According to r2SCAN+rVV10, the thallium gallium telluride TlGaTe2 (I4/mcm) has a volume of 30.8 Å³ per atom. As measured, it has a volume of 30.48 Å³/atom (diffraction).